Within PET-OMat-S (machine-learned potential), Fe2GeSi (P4/mmm) is found to have an E_f of -0.21 eV per atom.
Within HSE06, MgP2 (Cmce) is found to have a computed widest DOS gap near the Fermi level E_F of 1.345 eV and a computed HOMO-LUMO gap of 1.345 eV.
Cu2PSe4 (I-42m) was studied in HSE06, where its D(E) averaged from about 0.4 eV below to about 0.4 eV above E_F equals 0.567 states/eV per atom.
A (110)-oriented slab of CaMgY2 (≈8-Å-thick layer, indices in the ordered crystal's lattice basis) was studied in r2SCAN, where its E_vac − E_F equals 3.09 eV.
Fe at the Ru position (Fe(Ru)) (4-fold site) in MgRu6As4 (P-6m2) (1-in-18 replacement) was studied in vdW-DF-cx (remark: doubtful: it includes the strain energy of another functional's geometry), where its substitution energy equals 0.18 eV.
The (010) facet of Ni3Sb2As2 (P21/c) (film thickness 9.5 Å) was studied in PBEsol, where its surface formation energy equals 0.94 J/m^2.
The (010) facet of Rb2P2MnS6 (P21/c) (film thickness 18.3 Å) was studied in LDA, where its largest local magnetic moment (spin contribution) equals 4.674 μ_B.
Within PET-OMAD-S+D3(BJ) (machine-learned potential), Al2SnIBr5 (P1) is found to have a Hill-averaged shear modulus G_H of 6.55 GPa, a VRH Young's modulus of 16.91 GPa, a highest zone-center phonon frequency of the computed cell of 453.9 cm⁻¹, an enthalpy of mixing ΔH_mix from the R3 end members Al2SnI6 and Al2SnBr6 of -5.180 meV atom⁻¹ and a Poisson's ratio (Hill) of 0.291.
A neutral Pt-on-Cr antisite in Cr2FePt9 (P4/mmm) (48-atom cell) was studied in PBEsol, where its D(E) averaged from about 0.4 eV below to about 0.4 eV above E_F equals 1.118 states/eV per atom, its spin polarization near the Fermi level equals 23.27 %, its M_tot per cell equals 35.65 μ_B and its largest local magnetic moment (spin contribution) equals 3.328 μ_B.
Si at the Ge position (Si(Ge)) in Ni2GeO4 (I41/amd) (1-in-4 replacement) was studied in r2SCAN, where its computed widest DOS gap near the Fermi level E_F equals 2.131 eV and its computed HOMO-LUMO gap equals 2.131 eV.
Within HSE12, the (101) facet of Sr4SnP (P4/mmm) (film thickness 13.1 Å) (remark: doubtful: it includes the strain energy of another functional's geometry) is found to have a surface formation energy of 0.42 J/m^2.
A neutral Pd vacancy defect (Vac(Pd)) (site 3 of 4) in ZrPd9Sb2 (P4/mmm) (supercell of 24 atoms) was studied in HSE06, where its D(E) averaged from about 0.4 eV below to about 0.4 eV above E_F equals 0.396 states/eV per atom.
CrZrCN (R3m) was studied in PET-OMat-S (machine-learned potential) (remark: not the ground state; without LO-TO splitting), where its top zone-centre optical mode equals 634 cm⁻¹.
Neutral antisite Zn on the Al sublattice (Zn(Al)) in BaZn2Al (R-3m) (32-atom cell, μ_i = μ_i(pure element)) was studied in N12 (remark: doubtful: it includes the strain energy of another functional's geometry), where its E_f equals 0.00 eV.
Ta4AuC2As (P-6m2) was studied in PBEsol, where its lowest Γ-point phonon frequency excluding acoustic modes (imaginary reported as negative) equals 66.55 cm⁻¹.
Cd at the Al position (Cd(Al)) in GaAlPAs (Pmm2) (1-in-8 replacement) was studied in LDA (remark: doubtful: it includes the strain energy of another functional's geometry), where its substitution energy equals 1.68 eV.
A neutral Ru-on-Si antisite in Ru3GeSi2 (P4/mmm) (24-atom cell) was studied in OFR2, where its D(E) averaged from about 0.4 eV below to about 0.4 eV above E_F equals 0.339 states/eV per atom.
P at the N position (P(N)) (next to 2 Ga and 2 In) in InGa3N4 (Pmm2) (1-in-16 replacement) was studied in LDA (remark: doubtful: it includes the strain energy of another functional's geometry), where its substitution energy equals 2.13 eV.
The (10-10) surface of MgSc2SnO6 (P-3m1) (8.7 Å film) was studied in HSEsol, where its ionisation energy equals 6.34 eV.
Within MACE-MPA-0 (machine-learned potential), Ti2Mn2Co2SnGe (P-4m2) is found to have an enthalpy of mixing ΔH_mix from the F-43m end members TiMnCoGe and TiMnCoSn of 21.36 meV atom⁻¹.
Within HSE06, As at the Sn position (As(Sn)) in Nb6IrSn (Pm-3) (1-in-4 replacement) is found to have a D(E) averaged from about 0.4 eV below to about 0.4 eV above E_F of 0.771 states/eV per atom.
The (100) facet of CdZnSe2 (Pmn21) (film thickness 6.2 Å) was studied in HSE06, where its computed minimum vertical band gap equals 2.856 eV. Experimentally, bulk CdZnSe2 (alloy, F-43m) has a band gap of 2.1 eV (experimental value quoted from Adachi's 2009 compilation).
A neutral Ni vacancy (site 3 of 3) in PdNi3Se6 (R3) (30-atom cell, from the pure elements) was studied in HSE06 (remark: doubtful: it includes the strain energy of another functional's geometry), where its E_f equals 1.37 eV.
Within SCAN+rVV10, Cd at the In position (Cd(In)) (next to 1 Ag, 6 In and 4 Ni) in Ni5AgIn9 (P31m) (doped with 5.56% cadmium) is found to have a D(E) averaged from about 0.4 eV below to about 0.4 eV above E_F of 0.313 states/eV per atom.
Within BEEF-vdW, Cu2Ni4Pd (Cm) is found to have a D(E) averaged from about 0.4 eV below to about 0.4 eV above E_F of 1.296 states/eV per atom, a spin polarization near the Fermi level of -51.21 % and a largest local magnetic moment (spin contribution) of 0.586 μ_B.
Within PBEsol, In4PAs2Sb (P-42m) is found to have a computed HOMO-LUMO gap of 0.051 eV.
Within CHGNet 0.3.0 (machine-learned potential), VGe2O6 (C2/c) (remark: without LO-TO splitting) is found to have a top zone-centre optical mode of 816 cm⁻¹.
Within r2SCAN+rVV10, HfZrPtSe6 (Cm) is found to have a cell length a of 14.15 Å, a b of 3.746 Å, a c-axis lattice parameter of 8.568 Å, a mass per unit volume of 7.176 g/cm3, an average nearest-neighbor distance of 2.579 Å and a conventional unit-cell parameter β of 107.0 degrees.
Within HSE06+D3(BJ), a 2D sheet of HfSeTe (Cm) (1L nanosheet) is found to have a computed E_gap of 0.40 eV.
Within r2SCAN, Ta at the Mo position (Ta(Mo)) (site 2 of 2) in Mo2AlC (R3m) (1-in-14 replacement) is found to have a cell length a of 3.012 Å, a c-axis lattice parameter of 20.31 Å, an average of the 3 shortest interatomic distances from the doping site of 2.135 Å and a ΔV/V (per-atom volumes) of 0.584 %.
Within r2SCAN+rVV10, neutral interstitial Si (Si(i)) in Co3Al3Si (R-3m) (supercell of 28 atoms) (remark: doubtful) is found to have a M_tot per cell of 6.36 μ_B.
A 2D sheet of TiHfTaSe6 (Cm) (1L nanosheet) was studied in r2SCAN+D3(BJ), where its D(E) averaged from about 0.2 eV below to about 0.2 eV above E_F equals 0.397 states/eV per atom.